Simulation summary

With HSE06, we obtain for Al2GaScN4 [Pm] a theoretical energy band gap of 4.34 eV.
With DD-RSH-CAM, we obtain for KN3 [R-3m] (+2.25% shear strain between [1-100] and [11-20]) a theoretical energy band gap of 8.03 eV.
Calculations on CuMoTiHf [P4mm] (with the lattice vectors of HfTiMoPd) with HSE06 yield a theoretical energy band gap of 0.00 eV.
With vdW-DF3-opt1, we obtain for Ir2Na [Fd-3m] (with the lattice vectors of NaPt2) a theoretical energy band gap of 0.00 eV.
Calculations on BiYMg2O6 [R3] with HSE06 yield a theoretical energy band gap of 3.40 eV.
With HSE06, we obtain for AgAuCdSiS4 [I-4] a theoretical energy band gap of 1.65 eV.
With DD-RSH-CAM, we obtain for TeSO6 [R-3] a theoretical energy band gap of 4.07 eV.
With HSE06, we obtain for tungsten diarsenide (WAs2) [C2/m] (biaxial ε∥ = +1%, (001) plane) a theoretical energy band gap of 0.00 eV.
With HSE06, we obtain for AlSiCN [P3m1] a theoretical energy band gap of 4.44 eV.
Calculations on Pb2AcNaS4 [I4/mmm] with mTASK yield a theoretical energy band gap of 2.01 eV.
Experimentally, ZnMoO4 (P2/c) has an optical gap of 3.17 eV (at an unstated temperature, by optical absorption, on a powder of microcrystals). Calculations on wolframite-type zinc molybdenum oxide with TASK yield a theoretical energy band gap of 2.96 eV.
With HSE06+D3(BJ), we obtain for ordered HgTe0.25Se0.75 [Pm] a theoretical energy band gap of 0.70 eV.